compound  symmetry  case  functional  remark  theoretical direct gap Eg,dir [eV]  measured
Ag2TeS  Cmc21  (110) surface, 12.2 Å film  DFT-HSE06  doubtful  0.900  -
Ba₂SrIn₂As₄  C2/m, #12  (010) face, 4.3 Å thick film  DFT-HSE06  -  0.443  -
zircon scandium orthovanadate  -  (110) face, 7.2 Å thick film  HISS  -  4.733  bulk ScVO4 (I41/amd): optical gap = 3.49 eV (77 K, lowest band of the luminescence excitation spectrum)
K2CdGeSe4  -  (100) film, about 8 Å thick (on the ordered crystal's own axes), with S for the outermost Se  HISS+SOC  -  3.190  -
Bi₂SSe₂  Pnma, #62  (010) face, 4.1 Å thick film  HSE12  -  2.579  -
TlSe-type thallium indium telluride  I4/mcm, #140  -  rev-vdW-DF2  -  0.436  -
MgHgS2  Pna21  (010) surface, 4.1 Å film  HSE12s  -  3.435  -
Pb₃SeTe₂  C2/c, #15  (010) face, 20.2 Å thick film  DFT (LDA)  -  0.443  -
Cd2Hg3Te5  Imm2  -  DFT-HSE06  -  0.506  -
MgZn₂S₂Se  Imm2, #44  (100) face, 5.8 Å thick film  DFT-r2SCAN  -  2.810  -
Ga₂SnTe  I-42d, #122  (110) face, 8.7 Å thick film  DFT-HSE06  -  1.263  -
In₅AsSb₄  Imm2, #44  (100) face, 9.1 Å thick film  DFT-r2SCAN  -  1.084  -
LaZnPO  P4/nmm, #129  (101) face, 3.6 Å thick film  AM05  -  1.797  bulk LaZnPO (P4/nmm): band gap = 1.5 eV (approximate)
NaCdAs  Pnma  (010) surface, 8.9 Å film  DFT-r2SCAN  -  0.481  -
La₂Se₃ (dilanthanum triselenide)  P2₁/m, #11  (001) face, 8.4 Å thick film  DFT-r2SCAN  -  1.495  bulk La2Se3 (I-43d): band gap = 2.3 eV
RbC  Pnma, #62  (010) face, 9.4 Å thick film  AM05  doubtful  3.304  -